| crystal | symmetry | system | experiment | method | remark | top zone-centre optical mode [cm⁻¹] |
|---|---|---|---|---|---|---|
| SnAsF | #156 | - | - | optB88-vdW | doubtful; without LO-TO splitting | 213 |
| BN | F-43m | at 4.5 GPa | BN (zinc blende, F-43m) at ambient pressure: highest zone-centre phonon 1055 cm⁻¹ (UV Raman) | GGA-PBE | without LO-TO splitting | 1042 |
| B₂NP | #156 | - | - | GFN1-xTB (tight binding) | without LO-TO splitting | 938 |
| wurtzite InAs | P63mc | +0.5% biaxial strain in the (11-20) plane | InAs (P63mc): highest zone-centre phonon 217.2 cm⁻¹ (nanostructure, 78 K, Raman scattering) | GFN1-xTB (tight binding) | without LO-TO splitting | 230 |
| Ga₃AgLa | #119 | - | - | PBE+D3 | without LO-TO splitting | 230 |
| WMoS₄ | #187 | -0.5% biaxial strain in the (0001) plane | - | GFN1-xTB (tight binding) | doubtful: it relaxed to a cell whose proportions differ from the given one's by over 8%; without LO-TO splitting | 448 |
| KScSn2O6 | Amm2 | - | - | MACE-MPA-0 (machine-learned potential) | without LO-TO splitting | 733 |
| SnSe | - | two-dimensional (2D) nanosheet, on the lattice of GeSe | - | GGA-PBEsol | without LO-TO splitting | 190 |